First-principles data

At the r2SCAN level, tetragonal Na3SbS4 (P-421c) shows a heat of formation of -0.94 eV per atom.
At the r2SCAN level, Hf2IrPt5 (10-10) (P-62m) shows a specific surface energy of 2.38 J/m2.
According to r2SCAN, Si17P10S3 (Pm) has a calculated lowest direct bandgap of 1.06 eV.
At the r2SCAN level, scheelite-type CaMoO4 shows a calculated electronic band gap of 3.79 eV. In the lab, it shows a band gap of 3.79 eV (tetragonal scheelite, powder, UV-vis diffuse reflectance).
At the r2SCAN level, LaRh2P2 (P4/nmm) shows a V/N of 16.9 Å^3/atom.
At the DFT code (r2SCAN) level, the lanthanum contact to the (110) face of silicon through a spacer of MgS 3 planes thick shows an energy barrier for electrons of 0.645 eV.
At the VASP (PBE) level, H/Si(111) at −1% strain (remark: counted from the hydrogen-terminated face) shows an induced surface stress of 0.000 N/m.
At the r2SCAN+rVV10 level, PbHg(BO3)2 (R-3) shows a volumetric mass density of 7.55 g/cc, an energy above the convex hull of competing phases of 35 meV per atom and a cohesive energy (E_coh) of 5.06 eV per atom.
At the r2SCAN level, TiAuAl (P63/mmc) shows a net spin moment of 0.00 μB per atom.
At the the study of a defect (r2SCAN, against HSE06's band edges) level, interstitial H in Ag3InF6 (P21/c) shows a defect formation energy of interstitial hydrogen in the +1 charge state for EF at the top of the valence band of -1.23 eV and a formation energy of the defect with the Fermi level at mid-gap, under growth conditions that favour it of 0.91 eV.
At the DFT code (PBE) level, hexagonal boron nitride with substitutional carbon at sites B(0,0), B(1,2), N(1,1) and N(1,2) shows a ZPL position of 1.810 eV, a S (Huang-Rhys factor) of 2.09, a permanent dipole difference of the optical transition of 16.2 D and a triplet-state energy of 1.46 eV.
According to r2SCAN, BaSc3N (211) (Pm-3m) has a specific surface energy of 0.01 J/m2.
According to VASP (mBJ), GaSb strained by −2% has a band-to-band radiative recombination coefficient B of 1.94 10⁻¹⁰ cm³/s, a direct hole Auger coefficient Cp (log10) of -28.33 cm⁶/s and a min(EX, EL) − EΓ of 0.0231 eV.
At the VASP (PBEsol) level, Cd-doped (10^16.5 cm⁻³) GaSe alloyed with 30% InSe and grown at 460 °C with an anion share of 1 shows a log₁₀ of the valence-band hole concentration in cm⁻³ of 16.48, an acceptor binding energy of 0.0520 eV, a log10(compensating charge concentration [cm^-3]) of 14.49 and a supersaturation Δμ of 0.0114 eV.
According to r2SCAN, BaNi2Ga3 (Cmcm) has a heat of formation of -0.48 eV per atom.
According to PBE, Rb4Au7Sn2 (R-3m) has a heat of formation of -0.36 eV per atom.
According to HSE06, Cs2AgSbBr6 double perovskite (Fm-3m) has a calculated electronic band gap of 1.48 eV. Experiment gives Cs2AgSbBr6 (Fm-3m) a band gap of 1.64 eV (double perovskite, indirect).
At the VASP (PBEsol with hybrid band edges) level, WSe2 with Nb impurities at 10^20 cm⁻³, grown at 1100 °C under conditions corresponding to 0.65 on a scale from anion-poor (0) to anion-rich (1) (remark: in holes, at the solubility limit) shows a log10 of the maximum achievable doping in cm⁻³ of 20.86.
At the the study of a defect (r2SCAN, against HSE06's band edges, with one trapped carrier's self-interaction removed) level, a lead-for-bismuth substitution (PbBi) in TbBi2O4Cl (P4/mmm) shows a formation energy of the defect with the Fermi level at mid-gap, under growth conditions that favour it of 0.48 eV.
At the DFT code (PBEsol) level, GaN: GaN with 1 C and 1 O added, and 1 N removed, in charge state +2, structure e4ed87 shows a relative energy (starting structure = 0) of -1.19 eV.
According to CCSD(T) embedded in MP2 and periodic PBE-D3, CO bound to the (001) face of NaF has an E_bind of 0.0694 eV.
According to band alignment in G0W0 (on r2SCAN's bands), TiSi2O6 (110) (C2/c) has an E_vac − E_VBM at the G0W0 level of 9.46 eV.
According to RPBE, SrZnSi (0001) (P63/mmc) has an energy of nitrogen adsorption with the revised Perdew–Burke–Ernzerhof (RPBE) functional of -0.22 eV.
According to r2SCAN+rVV10, CrSBr (Pmmn) (remark: the magnetic order is undecided) has a net spin moment of 1.00 μB per atom. Experimentally, CrSBr (Pmmn) has a saturation moment per atom of 0.9167 μB (orthorhombic layered van der Waals, single crystal, in a saturating field, magnetization).
At the DFT code (PBE) level, the Y-doped Rh Σ5(310) grain boundary shows a grain boundary segregation energy of -2.20 eV per solute, a grain boundary embrittling potency of -0.143 eV per solute, a weakest-bound solute segregation energy of -2.20 eV and a GB excess volume of 1.20 Å.
At the r2SCAN level, Dy2Ru3Ge5 (P4/mnc) shows a V/N of 17.2 Å^3/atom. Measurements on it find a volume of 17.01 Å³/atom (298 K, diffraction).
At the r2SCAN level, SrZnF4 (I41/amd) shows a volumetric mass density of 3.81 g/cc, an energy above the convex hull of competing phases of 66 meV per atom and a cohesive energy (E_coh) of 4.48 eV per atom.
At the HSE06+D3 level, SnGeO3 (P21/c) shows a heat of formation of -1.56 eV per atom.
At the DFT code (PBE, five facets) level, TaC (B1) at carbon richness 0.2 shows an A_{100}/A_total of 98.4 %, a mean work function ⟨φ⟩ of 3.63 eV and an average surface stress of 4.44 N/m.
At the r2SCAN+U level, a neutral O vacancy in LiMoO2 (C2/m) shows a M_tot(with vacancy) − M_tot(pristine) of 0.00 μ_B.
According to our DFT code (PBEsol), MoSe2: monolayer MoSe2 with 1 F, 2 Mo, 1 O and 2 H added, structure 510c4e has a relative energy (starting structure = 0) of -4.84 eV.
At the r2SCAN level, ZrAs2O7 (P21) shows a V/N of 16.5 Å^3/atom.